* ordered Hf0.5Zr0.5Ni [Amm2, #38]: SevenNet-l3i5 (machine-learned potential) lowest optical phonon frequency at Γ (imaginary shown as negative) 85.69 cm^-1
* Zr2RuCo3 intermetallic [R-3m, #166]: HSE06 theoretical band gap Eg 0.00 eV
* Zr3In2Al intermetallic [P4/mmm, #123]: HSE06 volume per atom 20.9 Å³/atom
* LiAg2NbSe2S2 [P2, #3]: PBEsol vt (polycrystal) 1.542 km/s, Debye temperature ΘD from the average sound velocity 170.2 K
* CaZnGa2Al intermetallic [I-4m2, #119], +3% equibiaxial strain in (001): HSE06 volume per atom 20.5 Å³/atom
* wurtzite ZnO [P63mc], +1% uniaxial strain along [11-20]: Tersoff (force field) volume per atom 11.8 Å³/atom; vs experimental value: unstrained ZnO (P63mc): volume = 11.90 Å³/atom (293 K, diffraction)
* IrIn6 intermetallic [P4/mmm, #123], under biaxial strain of +3% in the (110) plane, other dimensions fixed: HSE06 DOS near EF (about ±0.2 eV) 0.433 states/eV per atom, strain energy 14.86 meV/atom, direction-averaged in-plane stress σip (positive for tension) 2.897 GPa
* Mg2In intermetallic [I4/mmm, #139]: AM05 (remark: doubtful) DOS near EF (about ±0.2 eV) 0.378 states/eV per atom
* PtRh3Cu2Al6 [I4mm]: r2SCAN+SOC formation enthalpy -0.82 eV per atom
* InGa5BAs7 [R3m, #160], under uniaxial strain of +1.5% in the [0001] direction: PET-OMAD-S+D3(BJ) (machine-learned potential) volume per atom 21.6 Å³/atom
* Rb2LiBi intermetallic [Cmcm, #63]: PBEsol effective mass of electrons 0.10 m0
* Cd3ZnS2Te2 [P3m1, #156], at p = 6 GPa: r2SCAN0 theoretical lowest direct band-gap energy E_dir 1.970 eV